Within HSE06, TiTaNi2Al4 (Pmm2) (uniaxial strain ε = -2% along [001]) is found to have an atomic volume of 14 Å^3/atom.
Zn2OS (I-42d) was studied in PBEsol, where its B0 equals 106 GPa.
AuAs (Cmcm) was studied in r2SCAN, where its electron-phonon coupling constant λ equals 0.477 and its conduction-electron mean free path at 300 K equals 8.350 nm.
Mg3VRh4 (P4/mmm) was studied in MACE-MPA-0 (machine-learned potential), where its wavenumber of the lowest-lying optical phonon at the Brillouin zone centre (negative if imaginary) equals 88.24 cm^-1.
TiNbC (R3m) was studied in HSE06, where its atomic volume equals 13 Å^3/atom.
Within rSCAN, GaAs is found to have a calculated bandgap of 0.9 eV. Measurements on it find a band gap of 1.43 eV (sphalerite, at Γ).
tetragonal YC2 (I4/mmm) (-1% uniaxial strain along [110]) was studied in r2SCAN, where its mean lateral strain ε_lat equals 0.132 %.
Within RPA@r2SCAN, LaSc2NO2 (P-3m1) is found to have an E_form of -2.8 eV per atom.
Within PBEsol, Ti5Al2 (C2/m) (under an applied pressure of 3 GPa) is found to have a density of states N(E) averaged over approximately EF ± 0.2 eV of 1.023 states/eV per atom.
Hf3Zr3C (P1) was studied in BEEF-vdW, where its density of states N(E) averaged over approximately EF ± 0.4 eV equals 0.927 states/eV per atom and its Hf6C–Zr6C mixing energy (P-31m endmembers as reference) equals 1.034 meV atom⁻¹.
NiAs-type TiS was studied in r2SCAN, where its electron-phonon resistivity at 300 K equals 52 uOhm cm.
Ag2CdGeSe2Te2 (C2) was studied in PBEsol, where its atomic volume equals 28 Å^3/atom.
Within HSEsol, PbSiGe2 (C2/m) is found to have an atomic volume of 25 Å^3/atom.
Within r2SCAN, Ni3InAl2 (P4/mmm) is found to have an E_form of -0.5 eV per atom.
ordered Zr0.5Ti0.5SiO4 (I-4m2) was studied in rigid-ion Morse (force field), where its atomic volume equals 11 Å^3/atom.
MgNb2O6 (C2/m) was studied in HISS+SOC, where its atomic volume equals 12 Å^3/atom. Measurements on MgNb2O6 (Pbcn) find a volume of 11.31 Å³/atom (diffraction).
Ti3Fe2Pd (P4/mmm) was studied in PBEsol, where its density of states N(E) averaged over approximately EF ± 0.4 eV equals 0.716 states/eV per atom.
Within PBEsol, Nb5Ni (Cmmm) (-2% biaxial strain in the (001) plane) is found to have a calculated bandgap of 0.0 eV.
α-Mg3Sb2 (uniaxial strain ε = +0.5% along [0001]) was studied in PET-OMat-S (machine-learned potential), where its atomic volume equals 27 Å^3/atom. Experiment gives unstrained Mg3Sb2 (P-3m1) a volume of 26.18 Å³/atom (diffraction).
GaAlS2Se (Cm) (+0.5% biaxial strain parallel to (100)) was studied in rVV10 (remark: without LO-TO splitting), where its highest optical phonon frequency at Γ equals 471 cm^-1.
Bi3SbS4Br4 (P1) was studied in PET-OMAD-S+D3(BJ) (machine-learned potential), where its E_form equals -0.7 eV per atom.
CaAg5 (P6/mmm) was studied in PET-OMAD-S (machine-learned potential), where its Voigt–Reuss–Hill shear modulus equals 31.15 GPa, its E_VRH equals 82.58 GPa, its single-crystal elastic constant C11 equals 115.9 GPa, its single-crystal elastic constant C12 equals 54.45 GPa, its single-crystal elastic constant C13 equals 56.43 GPa and its single-crystal elastic constant C33 equals 148.2 GPa.
Within optB86b-vdW, Ca2Mg3Ga (R-3m) is found to have a density of states N(E) averaged over approximately EF ± 0.4 eV of 0.622 states/eV per atom.
Within PBEsol, CsLiMnTe2 (I-4m2) (remark: not the ground state; without LO-TO splitting) is found to have a highest optical phonon frequency at Γ of 325 cm^-1.
TaTi5C3 (R3) was studied in PET-MAD-S 1.6 (machine-learned potential) (remark: without LO-TO splitting), where its highest optical phonon frequency at Γ equals 700 cm^-1.
Within HSE06, ottemannite (Sn2S3) (Pnma) (+1.5% uniaxial strain along [010]) is found to have a calculated bandgap of 1.5 eV. As measured, unstrained Sn2S3 (Pnma) has a band gap of 1.1 eV.
Sr2IrCu (R3m) was studied in HSE06, where its calculated bandgap equals 0.0 eV.
Within HSE06+D3, P2S3 (R-3m) is found to have a calculated bandgap of 0.7 eV.
Within PBEsol, NaFeSe2 (I-4m2) (remark: not the ground state) is found to have an atomic volume of 21 Å^3/atom.
rhombohedral LaGaO3 (R-3c) (under an applied pressure of 5 GPa) was studied in r2SCAN, where its wavenumber of the lowest-lying optical phonon at the Brillouin zone centre (negative if imaginary) equals 35.23 cm^-1, its mean phonon thermal conductivity κph at a temperature of 300 K equals 4.051 W/(m K), its κph(300 K) perpendicular to the c axis equals 3.652 W/(m K), its lattice thermal conductivity parallel to c (300 K) equals 4.850 W/(m K) and its average lattice thermal conductivity of the isotopically pure crystal at 300 K equals 4.062 W/(m K).
Within r2SCAN, YSc2Cu3O6 (C2/m) is found to have an E_form of -2.6 eV per atom.
Within PET-OMat-S (machine-learned potential), CuIn2 (P4/mmm) is found to have a wavenumber of the lowest-lying optical phonon at the Brillouin zone centre (negative if imaginary) of 54.29 cm^-1.